1. AuTeI (P2_1/c, monoclinic): HSEsol volume 33.3 Å³ per atom [observed: volume = 32.36 Å³/atom (diffraction)]
2. L12 Pd3Sn: RPBE volume 16.9 Å³ per atom [observed: volume = 15.71 Å³/atom (diffraction)]
3. nichromite (nickel chromite): vdW-DF-cx volume 9.9 Å³ per atom [observed: volume = 10.24 Å³/atom (302 K, diffraction)]
4. KCu4AsS4 (P2_1, monoclinic): LAK volume 20.6 Å³ per atom [observed: volume = 19.65 Å³/atom (293 K, diffraction)]
5. europium oxysulfate (C2/c, monoclinic): RPBE volume 13.4 Å³ per atom [observed: volume = 12.36 Å³/atom (diffraction)]
6. defect chalcopyrite ZnGa2Se4 (I-4): LAK volume 25.3 Å³ per atom
7. BaCu2GeS4 (P3_121, trigonal): DFT-r2SCAN volume 21.8 Å³ per atom [observed: BaCu2GeS4 (P31): volume = 21.65 Å³/atom (diffraction)]
8. DyCuGe (P63mc): SCAN volume 18.2 Å³ per atom